Simulation summary

* ZrS2, free-standing 2D crystal: HSEsol ionisation energy 7.06 eV
* Mo (Im-3m): r²SCAN V/N 15.7 A^3/atom [measured: volume 15.57 Å³/atom (diffraction)]